DFT results

Cs2SiP2 (Ibam) was studied in DFT-PBEsol, where its lattice constant a equals 7.400 Å, its lattice constant b equals 14.09 Å, its lattice constant c equals 6.159 Å, its density equals 3.679 g/cm³, its mean distance to the nearest neighbour equals 2.752 Å and its mean distance from P to its 2 nearest neighbours equals 2.285 Å. In the lab, it shows a = 7.462, b = 14.127, c = 6.196 Å (diffraction, on the paper's own axes).

Au on the Pt site (site 1 of 2) in Pt$_{3}$Ru$_{5}$ (C2) (8.33% Au doping) was studied in DFT-PBE, where its density of states within about 0.4 eV of the Fermi level equals 1.069 states/eV per atom.

A selenium dopant on a phosphorus site (site 5 of 5) in orthorhombic indium gallium aluminum phosphide In3GaAlP5 (Imm2, No. 44) (10% Se-doped) was studied in DFT (LDA), where its calculated widest gap near the Fermi level equals 0.788 eV and its calculated gap between filled and empty levels equals 0.000 eV.

PaPt$_{3}$ (P6$_{3}$/mmc) was studied in DFT-r2SCAN, where its lattice constant a equals 5.717 Å and its lattice constant c equals 5.083 Å. As measured, it has a = 5.704, c = 4.957 Å (powder, Debye-Scherrer X-ray diffraction).

The (10-10) surface of MgNa$_{2}$Sn (P6$_{3}$/mmc) (13.0 Å thick) was studied in SCAN (remark: doubtful: it includes the strain energy of another functional's geometry), where its surface energy equals 0.81 J/m².

CdS$_{6}$Zn$_{5}$ (P3m1) was studied in DFT (LDA), where its elastic constant C44 equals 26.40 GPa, its Poisson's ratio (Hill average) equals 0.326, its longitudinal speed of sound in a polycrystal equals 5.253 km/s, its transverse speed of sound in a polycrystal equals 2.668 km/s and its elastic Debye temperature equals 331.4 K.

Within DFT (LDA), dibismuth triselenide (C2/m) is found to have a volume of 27.3 Å³ per atom. Experiment gives Bi2Se3 (R-3m) a volume of 28.38 Å³/atom (diffraction).

Within r²SCAN+D4, the (11-20) surface of ordered AlP$_{0.5}$As$_{0.5}$ (R3m) (7.9 Å thick) is found to have an ionization potential of 5.85 eV.

Ge on the As site (site 2 of 7) in As$_{7}$Ga$_{2}$In$_{6}$P (Pm) (substituted fraction x = 1/14) was studied in DFT (LDA) (remark: doubtful: the moment doesn't fit the electron count, so bands are partly filled on this k-mesh), where its net spin moment of the cell equals 0.505 μB and its largest spin moment on one atom equals 0.134 μB.

Within HSE06@PBE, the (11-20) surface of zinc silicon nitride (P3m1) (7.6 Å thick) is found to have an electron affinity of 3.67 eV.

Within optB88-vdW, LiNaO$_{6}$Ta$_{2}$ (R3) is found to have a hole mass (harmonic mean over directions) of 2.518 m_e.

HgMgTe$_{3}$Zn (P3m1) was studied in DFT-PBE, where its mean electron effective mass equals 0.07 electron masses.

ordered In$_{0.5}$Al$_{0.5}$Sb (I-42d) was studied in PW91, where its calculated band gap equals 0.56 eV.

Within DFT (LDA), a nanosheet of S$_{5}$TeW$_{3}$ (Cm) (layer count 1) (remark: doubtful) is found to have an electron affinity of 3.32 eV.

A neutral missing P atom (4-fold site) in Cd$_{4}$KP$_{3}$ (R-3m) ((0001)-oriented, in-plane biaxial strain of -3%, supercell size 32 atoms) was studied in DFT-HSE06, where its calculated widest gap near the Fermi level equals 0.566 eV and its calculated gap between filled and empty levels equals 0.000 eV.

Mn on the Cu site in AlCu (R-3m) (substituted fraction x = 1/16) was studied in DFT (LDA), where its substitution energy equals 0.38 eV.

Within DFT-PBEsol, the (010) surface of Al$_{4}$TiW (Amm2) (5.7 Å thick) is found to have a work function of 4.35 eV.

Sb on the Ge site in ordered TiSi$_{0.5}$Ge$_{0.5}$ (P2/m) (+1.5% biaxial strain in the (001) plane (indexed on the ordered cell), 1 in 6) was studied in DFT-r2SCAN (remark: doubtful: it includes the strain energy of another functional's geometry), where its substitution energy equals 0.63 eV.

tungsten digermanide (I4/mmm) was studied in DFT-PBEsol, where its volume equals 15.0 Å³ per atom.

Ru on the Mo site in MoN$_{2}$V (P-6m2) (substituted fraction x = 1/8) was studied in DFT-PBEsol, where its substitution energy equals 2.07 eV.

Within DFT-r2SCAN, Ga$_{2}$NaTe$_{4}$Tl (I422) is found to have a bulk modulus of 25 GPa.

Within SevenNet-0 (machine-learned potential), Sb on the Te site in GaLi$_{5}$N$_{2}$Te (P4/mmm) (substituted fraction x = 1/4) is found to have a substitution energy of 0.55 eV.

Within MACE-MPA-0 (machine-learned potential), cerussite (PbCO3) (Pnma) is found to have a formation energy of -1.58 eV per atom. Experimentally, it has a formation enthalpy of -1.449 eV/atom (orthorhombic, 298 K).

Within DFT-PBEsol, a neutral Ge-on-Li antisite in Ag$_{4}$GeLi$_{2}$Sn (R-3m) (supercell size: 32 atoms, reference: pure elements) (remark: doubtful) is found to have a formation energy of 1.68 eV.

Within PBE+D3(BJ), a neutral Cu-on-Se antisite in francisite (BiClCu$_{3}$O$_{8}$Se$_{2}$) (supercell size: 30 atoms, reference: pure elements) (remark: doubtful) is found to have a formation energy of 2.72 eV.

A nanosheet of Mo$_{4}$S$_{3}$Se$_{4}$Te was studied in DFT-r2SCAN (remark: doubtful), where its electron affinity equals 3.86 eV.

Within EAM (force field), L10 CuNi is found to have a volume of 11.6 Å³ per atom.

The (100) surface of Pb2SSe (P4/nmm) (4.3 Å film) was studied in DFT-PBEsol, where its calculated band gap equals 1.60 eV. Measurements on bulk PbS0.5Se0.5 (alloy, Fm-3m) find a band gap of 0.33 eV (300 K).

Al substituting for Co (next to 4 Co, 4 Fe and 4 Ni) in Fe2Co3Ni3 (P-4m2) (16.7% Al) was studied in DFT-PBEsol, where its lattice constant a equals 3.555 Å, its lattice constant c equals 6.786 Å, its mean distance from the doped site to its 12 nearest neighbours equals 2.491 Å and its change in volume per atom equals 1.529 %.

Within PET-MAD-S 1.6 (machine-learned potential), Si substituting for Ga in Ga3Al3As3SbP2 (P31m) (1 in 9) is found to have a substitution energy of 0.78 eV.

Within r²SCAN+D3(BJ), Sb on the Sn site in GeSe$_{6}$Sn$_{2}$ (P-3m1) (substituted fraction x = 1/8) is found to have a substitution energy of 0.80 eV.

Within DFT-PBE, CuSe2 (Pnnm) is found to have a volume of 20.1 Å³ per atom. As measured, it has a volume of 20.40 Å³/atom (diffraction).